Calculations on Zr2SSeTe2 (#44) with DFT-PBEsol yield a minimum optical phonon frequency ω_min at the Γ point (imaginary modes negative) of 50.01 cm-1.

Calculations on Co2MnNiB2 (#42) with DFT (r2SCAN) yield a D_calc of 7.789 g/cm3, an average nearest-neighbor distance of 2.134 Å, a mean separation ⟨d⟩ between nickel and its 15 closest neighbors of 2.486 Å and a mean separation ⟨d⟩ between manganese and its 15 closest neighbors of 2.493 Å.

With DFT-PBEsol, we obtain for CdZn7S7Se (P3m1) a calculated bandgap of 0.75 eV.

With hybrid DFT (HSE06), we obtain for ordered In0.75Ga0.25Te (#63) a calculated smallest valence-to-conduction band gap at the same k-point of 0.437 eV.

Calculations on Sr3Fe2O5 (#71) (at a pressure of 2 GPa) with hybrid DFT (HSE06) yield a largest atomic spin magnetic moment of 3.547 μ_B. When Sr3Fe2O5 (Immm) at ambient pressure is measured, the ordered moment is 2.76 μB (for Fe, 1.4 K, neutron powder diffraction).

With r2SCAN+rVV10, we obtain for Mo3S5Te (#157) an E_form of -0.74 eV atom⁻¹.

Calculations on Cu2GaAlOSe3 (#1) with SevenNet-0 (machine-learned potential) (remark: without LO-TO splitting) yield a highest optical phonon frequency at Γ of 634 cm-1.

Calculations on K2ThBr6 (#162) (+1% [11-20] uniaxial strain) with rVV10 yield a strain-induced change in total energy of 0.144 meV per atom and a uniaxial stress (tension positive) of 0.121 GPa.

Calculations on GaAl3P3Sb (#25) with DFT (r2SCAN) (remark: without LO-TO splitting) yield a highest optical phonon frequency at Γ of 443 cm-1.

Calculations on Pt5Al (#123) with EAM (force field) yield a VRH shear modulus G of 57.64 GPa, an E_VRH of 159.6 GPa, a C11 of 332.7 GPa, a C12 of 183.8 GPa, a C13 of 197.8 GPa and a C33 of 260.2 GPa.

Calculations on YNiP2 (I-4m2) with PET-OMat-S (machine-learned potential) yield a C44 of 91.93 GPa, a Hill-averaged Poisson ratio of 0.230, a longitudinal acoustic velocity (polycrystalline average) of 6.573 km/s, a vt (polycrystal) of 3.895 km/s and a θD from the mean sound velocity of 502.5 K.

With DFT-PBEsol, we obtain for CsLi2Au3Br6 (C2/m) a calculated smallest valence-to-conduction band gap at the same k-point of 2.458 eV.

Calculations on Mg3NSb (Pm-3m) with DSH yield a calculated bandgap of 1.32 eV. Experiment gives Mg3NSb (Pm-3m) a smallest direct gap of 1.3 eV (film, 295 K, optical absorption onset).

Calculations on ordered Cd0.5Mg0.5S (#31) (-1.2% [001] uniaxial strain) with optB88-vdW yield a cell volume per atom of 24.2 Å^3/atom.

Calculations on CaPdRhP2 (#119) with DFT-PBEsol yield a C33 of 248.9 GPa, a C44 of 67.56 GPa, a Drude plasma energy ħω_p averaged over directions of 3.842 eV, a basal-plane Drude plasma energy ħω_p of 2.861 eV, a c-axis Drude plasma frequency of 5.282 eV and a ⟨ρλ⟩ (orientational average) of 18.16 10⁻¹⁶ Ω m².

Calculations on Bi2Se3 (bismuth selenide) (#164) with r2SCAN-L (remark: doubtful: it includes the strain energy of another functional's geometry) yield an E_form of -0.43 eV atom⁻¹. Measurements on Bi2Se3 (R-3m) find a formation enthalpy of -139.95 kJ/mol.